First-principles data

At the HSE06 level, Y$_{6}$AlGaSe$_{4}$ (C2/m) shows a formation energy per atom of -1.6 eV/atom.
Experiment gives unstrained HfSiO4 (I41/amd) a highest zone-centre phonon of 1018 cm⁻¹ (Raman spectroscopy). At the r2SCAN level, hafnon (hafnium orthosilicate) (+3% shear, axes [110] and [001]) (remark: without LO-TO splitting) shows a top zone-centre optical mode of 1034 1/cm.
According to r2SCAN, Zr4MgSn (I422) has a ρλ product along [001] of 14.90 10⁻¹⁶ Ω m².
According to r2SCAN, Au$_{3}$Cd$_{2}$ (I4/mmm) has a mean atomic volume of 19 Å3/atom.
According to r²SCAN-L, TiRh$_{2}$Pd (P4/mmm) has a mean atomic volume of 14 Å3/atom.
At the PET-OMAD-S (machine-learned potential) level, RbBeAs (P-6m2) shows a mean atomic volume of 24 Å3/atom.
At the PET-OMAD-S (machine-learned potential) level, TaNbAsBi (Pmm2) shows a minimum optical phonon frequency ω$_{min}$ at the Γ point (imaginary modes negative) of 41.27 1/cm.
According to HSE06, Si$_{2}$CN$_{4}$ (Aea2) (biaxial ε$_{∥}$ = +0.5%, (001) plane) has a calculated minimum direct band gap of 5.841 eV.